First-principles data

According to r2SCAN+rVV10, matlockite-type BrFSr has a ρ$_{calc}$ of 4.81 g cm⁻³, a formation energy with respect to competing phases of -76 meV/atom and a cohesive energy of the solid of 4.87 eV/atom. At the hybrid DFT (HSE06) level, Al$_{2}$CaS$_{4}$ [I-4, No. 82] shows a calculated smallest direct band-gap energy E$_{g}$,dir of 5.11 eV. When Al2CaS4 (Fddd) is measured, the optical gap is 4.83 eV (at 13 K, by optical absorption, on a single crystal). According to evGW0, trigonal KLiO$_{4}$S has a calculated bandgap of 9.51 eV. According to DFT (r2SCAN), Be$_{2}$F$_{5}$Rb [R32, No. 155] has a calculated bandgap of 7.96 eV. According to r2SCAN+rVV10, AsKRu [P4/nmm, No. 129] has a V/N of 22.6 A^3/atom. According to r2SCAN+rVV10, BF$_{4}$SbZn$_{2}$ [Pna2$_{1}$, No. 33] has a ρ$_{calc}$ of 4.01 g cm⁻³ and a cohesive energy of the solid of 4.02 eV/atom. At the hybrid DFT (HSE06) level, Cu2H4KRb [Imm2] shows a calculated bandgap of 2.31 eV. At the hybrid DFT (HSE06) level, BH$_{4}$K [F-43m, No. 216] shows a calculated bandgap of 7.48 eV. At the optB86b-vdW level, ClMoNbO$_{5}$ [Pm, No. 6] shows a ρ$_{calc}$ of 3.97 g cm⁻³ and a formation energy with respect to competing phases of 45 meV/atom. At the DFT (r2SCAN) level, OsBeGe [P4/nmm] shows a ρ$_{calc}$ of 11.85 g cm⁻³, a cohesive energy of the solid of 5.32 eV/atom and a DOS(E$_{F}$) of 0.013 per eV per atom. According to r2SCAN+rVV10, Cs$_{2}$Mo$_{3}$Sb$_{3}$ [P-6m2, No. 187] has a V/N of 32.1 A^3/atom. At the DFT (r2SCAN) level, FeO$_{2}$Tl [I-42d, No. 122] shows a ρ$_{calc}$ of 7.40 g cm⁻³ and a cohesive energy of the solid of 4.43 eV/atom. According to DFT (r2SCAN), B$_{2}$CRe [C2/m, No. 12] (remark: the magnetic order is undecided) has a maximum local magnetic moment of 1.14 μ_B, a spontaneous magnetization of 0.18 T, an unsigned degree of spin polarisation at E$_{F}$ of 27 % and an E(lowest non-FM order) − E(FM) of 3 meV per magnetic atom. According to rev-vdW-DF2, Br$_{2}$CdSb$_{2}$ [P-3m1, No. 164] has a magnetization M of 0.00 μB per atom. According to DFT (r2SCAN), BaNb2O6 [Pbam] has a ρ$_{calc}$ of 5.56 g cm⁻³ and a cohesive energy of the solid of 6.67 eV/atom. Experiment gives BaNb2O6 (phase not stated) a density of 5.44 g/cm³. At the DFT (r2SCAN) level, SbSi$_{2}$TeZr$_{2}$ [P4mm, No. 99] shows a V/N of 20.7 A^3/atom. At the DFT (r2SCAN) level, BC$_{4}$HgN$_{4}$ [R-3, No. 148] shows an electronic contribution to the dielectric constant of 1.83, a lowest optical phonon frequency at Γ of 15 cm⁻¹ and a highest Γ-point phonon frequency including LO–TO splitting of 2343 cm⁻¹. According to DFT (r2SCAN), AgBiCa [P6$_{3}$mc, No. 186] has an E$_{form}$ of -0.65 eV/atom. According to r2SCAN+rVV10, H$_{7}$Sr$_{2}$Y [Imm2, No. 44] has a conduction-band density of states effective mass of 1.69 m0, a m*$_{e}$ along the lightest axis of 0.49 m0, a heaviest principal electron mass of 2.60 m0, an interband spacing to the next-higher band at the electron band edge of 2.14 eV, a valence-band DOS effective mass of 0.30 m0 and a hole effective mass in the lightest direction of 0.28 m0. According to r2SCAN+rVV10, zinc-blende AsGa has a V/N of 22.5 A^3/atom. Experimentally, AsGa (F-43m) has a volume of 22.59 Å³/atom (diffraction). According to DFT (r2SCAN), B$_{6}$C$_{3}$ScTh$_{2}$ [P6/mmm, No. 191] has a flat-surface solar absorptance of 49 %, a Q$_{LSP}$ (−ε′/ε″) at 633 nm of 0.00, an optical reflectivity at a wavelength of 633 nm of 41 %, a T$_{vis}$ (daylight, 10 nm thick film) of 38 % and a reflectance contrast between polarisations at 633 nm of 14 points. According to DFT (r2SCAN), Nb2O5 [Cm] (no spin) has an E$_{form}$ of -2.85 eV/atom. Measurements on Nb2O5 (phase not stated) find a formation enthalpy of -455.2 kcal/mol, or -2.82 eV/atom (298 K, combustion calorimetry). According to DFT (r2SCAN), H$_{2}$K$_{2}$Pt [Fddd, No. 70] has an E$_{form}$ of -0.34 eV/atom. At the GW (G0W0 from r2SCAN) level, BCsF$_{2}$O$_{3}$Zn$_{2}$ [R32, No. 155] (start: r²SCAN) shows a calculated bandgap of 7.00 eV. According to hybrid DFT (HSE06), Ca$_{3}$SbTe$_{3}$Y [Pm-3m, No. 221] has a calculated bandgap of 0.00 eV. At the DFT (r2SCAN) level, BaI$_{8}$Sn$_{3}$ [R-3m, No. 166] shows an electronic contribution to the dielectric constant of 5.52. At the DFT (r2SCAN) level, NaRh2P2 [Amm2] shows a flat-surface solar absorptance of 59 %, a Q$_{LSP}$ (−ε′/ε″) at 633 nm of 0.00 and an optical reflectivity at a wavelength of 633 nm of 32 %. At the r2SCAN+rVV10 level, Be4AlAsSe4 [R3m] shows an E$_{form}$ of -0.82 eV/atom. According to DFT-PBEsol, CaPPt [I4$_{1}$md, No. 109] (wavelength: 800, thickness: 10) has a color coordinate b* of 4, a chroma C* of 4, a flat-surface solar absorptance of 49 %, a T$_{vis}$ (daylight, 10 nm thick film) of 35 %, a width of the hyperbolic energy window of 0.00 eV and a reflectance contrast between polarisations at 800 nm of 1 points. At the r2SCAN+rVV10 level, LiPtTlZr [F-43m, No. 216] (remark: without LO-TO splitting) shows a highest phonon wavenumber at q = 0 (without LO–TO splitting) of 354 cm⁻¹. At the DFT (r2SCAN) level, Au$_{2}$H$_{6}$KNa [I-4m2, No. 119] shows an E$_{form}$ of -0.18 eV/atom. According to r2SCAN, of the electrons alone, Li3(N3)Br2 [C2/m] has a refractive index n of 1.740 and a double refraction of 0.225.